First-principles data

A sheet of Hg₂SiO₄ [Fddd, no. 70] (number of layers: 2) was studied in PBE+D3, where its ionization energy equals 6.70 eV.
Within DFT-r2SCAN, the (11-20) facet of 2H-SiGe (H-terminated 5.9 Å slab) is found to have a distance between the film's outermost nuclei other than H of 3.850 Å and a shortest distance between two atoms other than H of 2.383 Å.
Si3GeN4O2 [P1] was studied in SevenNet-0 (machine-learned potential), where its shear modulus (Hill average) equals 78.46 GPa, its Young's modulus (Hill average) equals 192.4 GPa, its energy of mixing from Si2N2O and Ge2N2O in the Cmc21 structure equals 1.768 meV/atom, its Poisson's ratio (Hill average) equals 0.226, its longitudinal speed of sound in a polycrystal equals 8.298 km/s and its transverse speed of sound in a polycrystal equals 4.939 km/s.
A sheet of 3R-WS2 [R3m] (2 layers) was studied in DFT (LDA) (remark: doubtful), where its electron affinity equals 4.13 eV.
The (010) surface of SnGeN2 [Ima2] (7.7 Å film) was studied in SCAN (remark: doubtful: it includes the strain energy of another functional's geometry), where its surface energy equals 1.18 J/m².
Within DFT (LDA), a neutral vacant O site (site 2 of 3) in Mg₄MnO₅ [R-3m, no. 166] (supercell size: 40 atoms) (remark: doubtful: the moment doesn't fit the electron count, so bands are partly filled on this k-mesh) is found to have a computed gap between filled and empty levels of 0.000 eV.
Within DFT-PBE, CoNiF₄ [Cmmm, no. 65] is found to have a largest spin moment on one atom of 2.674 μB.
Within DFT-r2SCAN, Ti₂N₂O [Cmc2₁, no. 36] is found to have an electron effective mass of 0.93 electron masses.
Within DFT-PBEsol, the (11-20) surface of ZrMoN2 [P-6m2] (6.0 Å film) is found to have a work function of 3.69 eV.
Within PBE+D3(BJ), substitutional P in a sheet of C (site fraction 1/32) is found to have an ionization energy of 4.36 eV.
Within rigid-ion Morse (force field), MgO [F-43m] is found to have a shear modulus (Hill average) of 29.96 GPa, a Young's modulus (Hill average) of 83.04 GPa, an elastic constant C11 of 135.6 GPa, an elastic constant C12 of 114.2 GPa and an elastic constant C44 of 57.88 GPa. When MgO (periclase, Fm-3m) is measured, the shear modulus is 129.4 GPa (298 K, Voigt-Reuss-Hill average). When MgO (phase not stated) is measured, the Young's modulus is 310 GPa (single crystal, 298 K, whisker, along whisker axis).
Within vdW-DF-cx, Ge₃Si₃N₈ [P-6, no. 174] is found to have a computed widest gap near the Fermi level of 2.973 eV and a computed gap between filled and empty levels of 2.973 eV.
A sheet of NbMoS₄ [Cm, no. 8] (number of layers: 2) was studied in DFT-PBE, where its work function equals 6.07 eV.
otavite (CdCO₃) [R-3c, no. 167] was studied in DFT-PBE, where its volume equals 12.1 Å³ per atom. When it is measured, the volume is 11.39 Å³/atom (diffraction).
A sheet of MoTe2 [P21/m] (1 layer) was studied in PET-MAD-S 1.6 (machine-learned potential) (remark: doubtful: it includes the strain energy of another functional's geometry), where its formation energy equals -0.27 eV per atom.
Within vdW-DF2, GeFe₂O₄ [I4₁/amd, no. 141] is found to have a density of states within about 0.4 eV of the Fermi level of 0.446 states/eV per atom, a spin polarisation near the Fermi level of -99.62 % and a largest spin moment on one atom of 3.528 μB. When GeFe2O4 (Fd-3m) is measured, the ordered moment is 4.05 μB (for Fe, the largest amplitude of a modulated moment, at 1.8 K, by neutron diffraction, on a powder).
The (11-20) facet of Zn₅SSe₄ [R3m, no. 160] (film 6.0 angstroms in thickness) was studied in DFT-PBE, where its surface energy equals 0.35 J/m².
Within DFT-PBEsol, perovskite BaSnO₃ is found to have a computed band gap of 0.78 eV. When it is measured, the band gap is 2.95 eV (cubic perovskite, single crystal, optical transmission).
Within DFT-PBEsol, the (110) surface of BeFeCoSi [F-43m] (3.8 Å film) (remark: doubtful) is found to have a work function of 5.01 eV.
BaPbCaWO6 [I-4] was studied in vdW-DF2, where its formation energy equals -2.82 eV per atom.
Within PBE+D3(BJ), the (110) surface of KNaSe [F-43m] (10.3 Å film) is found to have an electron affinity of 1.40 eV.
The (11-20) facet of MgSnN₂ [P-6m2, no. 187] (film 3.7 angstroms in thickness) was studied in WC, where its ionization energy equals 4.65 eV.
Hf₂CN [P4/mmm, no. 123] was studied in CHGNet 0.3.0 (machine-learned potential), where its volume equals 12.1 Å³ per atom.
Within DFT (LDA), a neutral vacant Mo site in α-MoSi₂ (molybdenum-rich, 27 atoms/cell) (remark: doubtful: it includes the strain energy of another functional's geometry) is found to have a formation energy of 4.07 eV.